{"formula": "FeInO3", "sg": "R32", "xc": "DFT-PBEsol", "remark": "not the ground state", "volume [Å³/atom]": 11, "expt.": "FeInO3 (P63/mmc): volume = 11.67 Å³/atom (296 K, diffraction)"}
{"formula": "BiIn2Ni6Sb", "sg": "Pmm2", "xc": "MACE-MPA-0 (machine-learned potential)", "volume [Å³/atom]": 16}
{"formula": "CuAu-ordered GaAs0.5P0.5", "xc": "DFT-PBE", "volume [Å³/atom]": 22}
{"formula": "CrF12K4Pt", "sg": "R-3m", "case": "(0001)-plane biaxial strain: +1%", "xc": "DFT-PBE", "volume [Å³/atom]": 17}
{"formula": "rocksalt CaS", "xc": "PET-MAD-S 1.6+D3(BJ) (machine-learned potential)", "volume [Å³/atom]": 23, "expt.": "volume = 23.03 Å³/atom (diffraction)"}
{"formula": "ordered Si0.25Ge0.75", "sg": "P3m1", "case": "(0001)-plane biaxial strain: +1%", "xc": "GFN1-xTB (tight binding)", "volume [Å³/atom]": 24}
{"formula": "Ga6N5P", "sg": "P3m1", "xc": "PBE+D3(BJ)", "volume [Å³/atom]": 13}
{"formula": "C2TaTiVW", "sg": "Pm", "xc": "DFT-PBE", "volume [Å³/atom]": 13}